Crystal, Space group, Theory, Result, expt.
LuAgTe₂, P3m1, HSE06 hybrid DFT, calculated min. direct gap 2.48 eV, -
monoclinic Cu₂GeS₃, -, HSEsol, calculated min. direct gap 1.39 eV; density 4.56 g cm⁻³; decomposition energy (negative if stable) -28 meV atom⁻¹, "band gap = 1.59 eV (exciton photoluminescence), density = 4.36 g/cm³"
K₃AuSe₂, R3̄c, HSE06 hybrid DFT, calculated min. direct gap 3.15 eV; density 3.67 g cm⁻³; decomposition energy (negative if stable) -59 meV atom⁻¹, -
Li2SrMgP2, P-3m1, r2SCANh, calculated min. direct gap 2.68 eV; density 2.82 g cm⁻³, -
La3BeScS7, P63, HSE06 hybrid DFT, calculated min. direct gap 2.03 eV; density 4.18 g cm⁻³; decomposition energy (negative if stable) 59 meV atom⁻¹, -
Al(CO₃)(OH), Cc, HSE06 hybrid DFT, calculated min. direct gap 7.09 eV; density 2.35 g cm⁻³; decomposition energy (negative if stable) 50 meV atom⁻¹, -
Rb₂CuP, Cmcm, HSE06 hybrid DFT, calculated min. direct gap 1.88 eV, -
CsFeF₄, Cmcm, DFT (PBE), calculated min. direct gap 1.92 eV, -
C₅H₅NCl₂, Cm, r2SCAN+D4, calculated min. direct gap 3.63 eV, -
Ca₃N₂, R3̄c, HSE06 hybrid DFT, calculated min. direct gap 1.83 eV; density 2.72 g cm⁻³, "Ca3N2 (α, anti-bixbyite, Ia-3): band gap = 1.55 eV; Ca3N2 (γ): density = 2.63 g/cm³ (X-ray)"
Sr₅P₄, Cmce, HSE06 hybrid DFT, calculated min. direct gap 1.88 eV, -
BaWO₄, P4/nbm, PBE0, calculated min. direct gap 6.41 eV; density 6.29 g cm⁻³; decomposition energy (negative if stable) 45 meV atom⁻¹, "BaWO4 (tetragonal, I41/a): density = 6.4 g/cm³"
TlBeF₃, P6̄2m, HSE06 hybrid DFT, calculated min. direct gap 5.62 eV, -
NaZnP, P4/nmm, r2SCAN+rVV10, calculated min. direct gap 1.22 eV, -
COS, R3m, HSE06 hybrid DFT, calculated min. direct gap 6.16 eV, -
KLiMg₂As₂, P4/nmm, HSE06 hybrid DFT, calculated min. direct gap 2.24 eV, -